1. SnGe2C3 (Cm): GGA-PBEsol energy of formation 0.5 eV/atom
2. CdHgBiCl (P3m1), at 0.5 GPa: MS2 density of states within about 0.2 eV of the Fermi level 0.258 states/eV per atom
3. PtNiSi2 (Pm): SCAN (remark: doubtful: it includes the strain energy of another functional's geometry) energy of formation -0.7 eV/atom
4. stannic oxide (Fd-3m): HSE06@PBE computed band gap 3.2 eV; vs measured: SnO2 (tetragonal, P42/mnm): band gap 3.54 eV (300 K)
5. Hf2SnO6 (I4/mmm): SevenNet-0 (machine-learned potential) volume 11 Å³/atom
6. cubic perovskite potassium lead tribromide: GW (G₀W₀@PBE) computed smallest direct gap 2.471 eV
7. Sc2LuAlO6 (P-6m2), at 3 GPa: GGA-PBEsol mean electron mass 0.58 m_e
8. Zn3CdS2SeTe (Cm), under biaxial strain of +1.5% in the (001) plane, other dimensions fixed: r²SCAN energy relative to the unstrained cell 4.253 meV/atom, mean in-plane stress, positive in tension 2.004 GPa
9. ordered Si0.5Ge0.3Sn0.2 (R3m), +1.5% (0001) biaxial strain: GGA-PBE density of states within about 0.2 eV of the Fermi level 0.048 states/eV per atom, energy relative to the unstrained cell 4.670 meV/atom, mean in-plane stress, positive in tension 2.097 GPa
10. GaB2N2P (Cm): DFT-LDA hole mass (harmonic mean over directions) 1.373 m_e
11. ordered Ta0.5Nb0.5Al2 (P2): GGA-PBEsol density of states within about 0.4 eV of the Fermi level 0.597 states/eV per atom
12. B6N5Sb (Cm): r²SCAN energy of formation -0.5 eV/atom
13. LaRu3Si2 (P6/mmm): GGA-PBE volume 17 Å³/atom; vs measured: LaRu3Si2 (P63/m): volume 16.55 Å³/atom (diffraction)
14. GST124 (I-4m2), using the SnSb2Te4 cell parameters: GGA-PBEsol mean distance to the nearest neighbour 3.027 Å, mean distance from the Ge site to its 6 nearest neighbours 3.037 Å
15. GaAlNAs (R3m), -1% [0001] uniaxial strain: PBE+D3(BJ) density of states within about 0.2 eV of the Fermi level 0.141 states/eV per atom
16. WSi2 (P6/mmm): TPSS density of states within about 0.2 eV of the Fermi level 0.428 states/eV per atom, mean Fermi velocity 7.782 10⁵ m/s
17. ErReAg4 (F-43m): PET-OMat-S (machine-learned potential) shear modulus (Hill average) 33.30 GPa, Young's modulus (Hill average) 90.05 GPa, elastic constant C11 139.7 GPa, elastic constant C12 82.17 GPa, elastic constant C44 36.71 GPa
18. Zr2CO (P4/mmm): MACE-MPA-0 (machine-learned potential) volume 13 Å³/atom
19. Sc3GaC (Pm-3m): PET-OMat-S (machine-learned potential) volume 18 Å³/atom
20. CdZn2HgSe2Te2 (Cmm2), under +2.25% shear between [010] and [100]: r²SCAN mean distance to the nearest neighbour 2.584 Å, shortest distance from Cd to its first shell of neighbours 2.658 Å, longest distance from Cd to its first shell of neighbours 2.810 Å
21. ordered W0.25Mo0.75S2 (P-6m2), -1% (0001) biaxial strain: PET-OMat-S+D3(BJ) (machine-learned potential) energy relative to the unstrained cell 3.034 meV/atom, mean in-plane stress, positive in tension -2.813 GPa
22. ordered K0.5Na1.5Ga3 (I4mm), -3% (001) biaxial strain: r²SCAN (remark: doubtful: the k-mesh, or the interpolation on it, may be too coarse) density of states within about 0.2 eV of the Fermi level 0.035 states/eV per atom
23. tungsten: GGA-PBE density of states within about 0.2 eV of the Fermi level 0.446 states/eV per atom, mean Fermi velocity 8.024 10⁵ m/s
24. magnetite (Fe3O4) (Fd-3m), +1.2% uniaxial strain along [111]: GGA-PBE (remark: not the ground state) volume 11 Å³/atom; vs measured: unstrained Fe3O4 (Fd-3m): volume 10.57 Å³/atom (293 K, diffraction)